KB₃O₅ (potassium triborate) (space group P1, triclinic), spin-restricted by r2SCAN+rVV10 => bulk modulus 79 GPa
infinite-layer FeSrO₂ (space group P4/mmm, tetragonal) by r²SCAN => bulk modulus 119 GPa
Rh₃Li (space group Imm2, orthorhombic) by GGA-PBE => bulk modulus 181 GPa
InPb₃Te₄ (space group Fm3̄m, cubic) by r2SCAN+rVV10 => bulk modulus 42 GPa
Sn₂MgF₆ (space group P2₁/c, monoclinic) by r²SCAN => bulk modulus 10 GPa
Rb₂O₂ (dirubidium peroxide) (space group Immm, orthorhombic) by r²SCAN => bulk modulus 30 GPa
AgBaTeF (space group P4/nmm, tetragonal) by r2SCAN+rVV10 => bulk modulus 49 GPa
TlLu₃C (space group Pm3̄m, cubic) by r²SCAN => bulk modulus 94 GPa
Pt₃CaS₄ (space group Pm3̄n, cubic) by r²SCAN => bulk modulus 130 GPa
Ge₂SiO₆ (space group C2, monoclinic) by r2SCAN+rVV10 => bulk modulus 46 GPa
epsilon-iron(III) oxide-hydroxide by r²SCAN => bulk modulus 137 GPa [measured: bulk modulus 135 GPa (synchrotron X-ray diffraction)]
LuSbO₄ (space group P2/c, monoclinic) by r²SCAN => bulk modulus 137 GPa
Bi₂AuGd₆ (space group P6̄2m, hexagonal) by r²SCAN => bulk modulus 60 GPa
PbMgF6 (space group R3) by r2SCAN+rVV10 => bulk modulus 26 GPa
Hg₃NaO₃Cl (space group R3̄, rhombohedral) by r2SCAN+rVV10 => bulk modulus 33 GPa
ScPd2Pb (space group Fm-3m) by r²SCAN => bulk modulus 122 GPa
SrK₂P₄O₁₂ (space group I4̄, tetragonal) by r²SCAN => bulk modulus 29 GPa
Ni₃CoCrB₅ (space group Amm2, orthorhombic) by r²SCAN => bulk modulus 290 GPa
Au2Sc3F15 (space group P-1) by r2SCAN+rVV10 => bulk modulus 26 GPa
ZnAu₃ (space group Pm3̄m, cubic) by r²SCAN => bulk modulus 147 GPa
ZrIrGe (space group Pnma) by GGA-PBE => bulk modulus 187 GPa
Li6NiCl8 (space group Fm-3m) by r2SCAN+rVV10 => bulk modulus 34 GPa
VNi8 (space group I4/mmm) by GGA-PBE => bulk modulus 206 GPa
cubic Laves phase Pd₂Eu by r²SCAN => bulk modulus 103 GPa
L21 AlHfNi₂ by r²SCAN => bulk modulus 174 GPa
LiNaTe (space group Pnma, orthorhombic) by r²SCAN => bulk modulus 26 GPa
Cs₂CuCoC₆N₆ (space group Fm3̄m, cubic), spin-restricted by r2SCAN+rVV10 => bulk modulus 50 GPa
Zn₂BiNa₃O₆ (space group C2/m, monoclinic) by r²SCAN => bulk modulus 105 GPa
Dy3Re2B10 (space group P2/m) by GGA-PBE => bulk modulus 213 GPa
Bi₂LuO₄Cl (space group P4/mmm, tetragonal) by r2SCAN+rVV10 => bulk modulus 86 GPa
PdLaAs (space group P6₃/mmc, hexagonal) by r²SCAN => bulk modulus 99 GPa
ZrSiO4 (space group I41/amd) by r2SCAN+rVV10 => bulk modulus 232 GPa [measured: bulk modulus 234 GPa (zircon, single crystal, 298 K, assumed K' of 4; data considered anomalous, high-pressure X-ray diffraction)]